DFT (PBEsol) gives Y2LuScO6 (space group P-6m2, hexagonal) (remark: without LO-TO splitting) a highest zone-center phonon frequency of 648 cm⁻¹.
DFT (r2SCAN) predicts that cubic tungsten trioxide (-2% [110] uniaxial strain) (remark: without LO-TO splitting) has a highest zone-center phonon frequency of 624 cm⁻¹.
CHGNet 0.3.0+D3(BJ) (machine-learned potential) predicts that CdZnS2 (space group P3m1, trigonal) (lattice fixed to that of CdZnSe2) (remark: without LO-TO splitting) has a highest zone-center phonon frequency of 229 cm⁻¹.
DFT (PBEsol) predicts that anatase TiO2 (space group I41/amd) (-3% biaxial strain in the (001) plane) (remark: without LO-TO splitting) has a highest zone-center phonon frequency of 692 cm⁻¹. As measured, unstrained TiO2 (anatase, I41/amd) has a highest zone-centre phonon of 639 cm⁻¹ (powder, Raman).
Tersoff (force field) predicts that Ge3Si (space group P-6m2, hexagonal) (+3% [0001] uniaxial strain) (remark: without LO-TO splitting) has a highest zone-center phonon frequency of 422 cm⁻¹.
DFT (PBE) predicts that wurtzite aluminum antimonide (under biaxial strain of +2.4% in the (11-20) plane) (remark: without LO-TO splitting) has a highest zone-center phonon frequency of 297 cm⁻¹. As measured, unstrained AlSb (F-43m) has a highest zone-centre phonon of 319 cm⁻¹ (infrared reststrahlen reflectivity).
SevenNet-0 (machine-learned potential) predicts that PbSrHf2O6 (space group P4/mmm, tetragonal) (remark: without LO-TO splitting) has a highest zone-center phonon frequency of 802 cm⁻¹.
MACE-MPA-0 (machine-learned potential) predicts that TiZr2TaSi4 (space group Pmm2, orthorhombic) (remark: without LO-TO splitting) has a highest zone-center phonon frequency of 348 cm⁻¹.
MACE-MPA-0 (machine-learned potential) predicts that Cu4Mg4AsP3 (space group P-43m, cubic) (remark: without LO-TO splitting) has a highest zone-center phonon frequency of 340 cm⁻¹.
PET-OMat-S (machine-learned potential) gives ScB4As5 (space group R3m, rhombohedral) (remark: without LO-TO splitting) a highest zone-center phonon frequency of 680 cm⁻¹.
PET-OMAD-S (machine-learned potential) gives hexagonal close-packed rhenium ((0001) plane strained biaxially by +1.5%, remaining dimensions unchanged) (remark: without LO-TO splitting) a highest zone-center phonon frequency of 139 cm⁻¹.
DFT (r2SCAN) predicts that SnGe7 (space group Pmm2) (remark: without LO-TO splitting) has a highest zone-center phonon frequency of 284 cm⁻¹. Measurements on Ge0.875Sn0.125 (alloy, diamond cubic, biaxially strained, Fd-3m) find a highest zone-centre phonon of 291.1 cm⁻¹ (film, 300 K, Raman spectroscopy).